DFT results

| crystal | symmetry | functional | remark | highest Γ-point phonon frequency [cm⁻¹] | lab value |
|---|---|---|---|---|---|
| RbB2F7 | C2/c | r2SCAN+rVV10 | without LO-TO splitting | 1295 | - |
| TaO2(ClO2) | C2 | r2SCAN+rVV10 | without LO-TO splitting | 833 | - |
| Pb3I2Br4 | P-3m1 | r2SCAN+rVV10 | without LO-TO splitting | 140 | - |
| SiO2 (silicon dioxide) | I-42d | r2SCAN+rVV10 | without LO-TO splitting | 1115 | SiO2 (rutile (stishovite), P42/mnm): highest zone-centre phonon 967 cm⁻¹ (Raman scattering) |
| TlScO2 | R-3m | DFT (r2SCAN) | without LO-TO splitting | 514 | - |
| cubic barium chloride | - | DFT (r2SCAN) | without LO-TO splitting | 164 | - |
| cubic perovskite cesium magnesium trichloride | - | DFT (r2SCAN) | without LO-TO splitting | 231 | - |
| Na2SiO3 | Cmc21 | r2SCAN+rVV10 | without LO-TO splitting | 1025 | - |